{"compound": "antiperovskite ZnFe3C", "method": "WC", "volume per atom [Å3/atom]": 10.5}
{"compound": "B2 FeCo", "space_group": "Pm-3m", "method": "GGA-PBEsol", "volume per atom [Å3/atom]": 11.0, "experimental value": "volume = 11.66 Å³/atom (diffraction)"}
{"compound": "Al2RhRu", "space_group": "P4/mmm", "method": "PET-OMat-S (machine-learned potential)", "volume per atom [Å3/atom]": 13.5}
{"compound": "LaCeB8C4", "space_group": "I4/mmm", "method": "DFT-LDA", "volume per atom [Å3/atom]": 9.0}
{"compound": "ZrCs2Br3I3", "space_group": "R3m", "method": "WC", "volume per atom [Å3/atom]": 38.9}
{"compound": "L10 FeNi", "space_group": "P4/mmm", "system": "under biaxial strain of -0.75% in the (001) plane", "method": "GGA-PBEsol", "volume per atom [Å3/atom]": 10.8, "experimental value": "unstrained FeNi (P4/mmm): volume = 11.49 Å³/atom (diffraction)"}
{"compound": "ZrSe2", "space_group": "P-3m1", "method": "DFT-LDA", "volume per atom [Å3/atom]": 23.7}
{"compound": "LuY3O6", "space_group": "R3", "system": "under biaxial strain of +1.2% in the (0001) plane", "method": "GGA-PBE", "volume per atom [Å3/atom]": 14.7}
{"compound": "SnGeO4", "space_group": "Pnc2", "system": "under biaxial strain of +3% in the (001) plane", "method": "GGA-PBEsol", "volume per atom [Å3/atom]": 11.0}
{"compound": "TiZrPb2O6", "space_group": "P4/mmm", "method": "GGA-PBEsol", "volume per atom [Å3/atom]": 13.1}
{"compound": "PbTiCa2O6", "space_group": "Amm2", "method": "r²SCAN", "volume per atom [Å3/atom]": 13.7}
{"compound": "3R-MoSe2", "system": "under biaxial strain of -2% in the (0001) plane", "method": "PBE+D3(BJ)", "volume per atom [Å3/atom]": 19.2}
{"compound": "Cu3Au-type Pt3Sc", "method": "r²SCAN+rVV10", "volume per atom [Å3/atom]": 15.7, "experimental value": "volume = 15.50 Å³/atom (diffraction)"}
{"compound": "Ta2Nb3N5", "space_group": "P-6m2", "system": "-0.75% biaxial strain in the (0001) plane", "method": "PET-OMat-S (machine-learned potential)", "volume per atom [Å3/atom]": 10.9}
{"compound": "Mn2Sr2O5", "space_group": "P4/mmm", "system": "ferromagnetic (100) sheets with alternating magnetization", "method": "GGA-PBE", "volume per atom [Å3/atom]": 12.6, "experimental value": "Mn2Sr2O5 (Pbam): volume = 12.58 Å³/atom (diffraction)"}
{"compound": "Ge-I", "method": "PET-OMAD-S (machine-learned potential)", "volume per atom [Å3/atom]": 22.8, "experimental value": "volume = 22.63 Å³/atom (298 K, diffraction)"}
{"compound": "LiVAs2O7", "space_group": "P21", "method": "PBE+U", "volume per atom [Å3/atom]": 13.7}
{"compound": "pre-perovskite TiPbO3", "space_group": "I4/m", "method": "GGA-PBE", "volume per atom [Å3/atom]": 15.3, "experimental value": "volume = 14.65 Å³/atom (293 K, diffraction)"}
{"compound": "1T-PtSe2", "space_group": "P-3m1", "method": "PBE+D3(BJ)", "volume per atom [Å3/atom]": 19.7, "experimental value": "volume = 20.18 Å³/atom (diffraction)"}
{"compound": "Al5Cu", "space_group": "P-3m1", "system": "-3% axial strain in the [0001] direction", "method": "r²SCAN", "volume per atom [Å3/atom]": 15.1}
{"compound": "rutile SnO2", "space_group": "P42/mnm", "method": "RPBE", "volume per atom [Å3/atom]": 12.9, "experimental value": "volume = 11.92 Å³/atom (diffraction)"}
{"compound": "AlIn3As4", "space_group": "P3m1", "method": "MACE-MPA-0+D3(BJ) (machine-learned potential)", "volume per atom [Å3/atom]": 27.1}
{"compound": "NiAs-type SnPt", "method": "r²SCAN", "volume per atom [Å3/atom]": 20.2, "experimental value": "volume = 19.91 Å³/atom (diffraction)"}
{"compound": "CuPt-ordered In2AsSb", "space_group": "R3m", "method": "DFT-LDA", "volume per atom [Å3/atom]": 30.7}
{"compound": "natisite-type TiLi2GeO5", "system": "pressure: 15 GPa", "method": "PET-OMat-S (machine-learned potential)", "volume per atom [Å3/atom]": 9.8}
{"compound": "SnBi", "space_group": "Fm-3m", "system": "+1% axial strain in the [110] direction", "method": "PET-OMAD-S (machine-learned potential)", "volume per atom [Å3/atom]": 30.7}
{"compound": "AlCoWTi", "space_group": "Pmmm", "method": "GGA-PBE", "volume per atom [Å3/atom]": 14.2}
{"compound": "BeHg3O4", "space_group": "I-42m", "method": "PET-OMat-S (machine-learned potential)", "volume per atom [Å3/atom]": 14.6}
{"compound": "GeSb2Se4", "space_group": "I-4m2", "method": "DFT-LDA", "volume per atom [Å3/atom]": 25.7}
{"compound": "mu-Co7Mo6", "method": "EAM (force field)", "volume per atom [Å3/atom]": 13.6, "experimental value": "volume = 12.90 Å³/atom (diffraction)"}
{"compound": "Ge2As2Te5", "space_group": "P-3m1", "system": "under biaxial strain of -1.2% in the (0001) plane", "method": "rev-vdW-DF2", "volume per atom [Å3/atom]": 27.4}
{"compound": "Ta5NbN6", "space_group": "Imm2", "method": "GGA-PBE", "volume per atom [Å3/atom]": 11.5}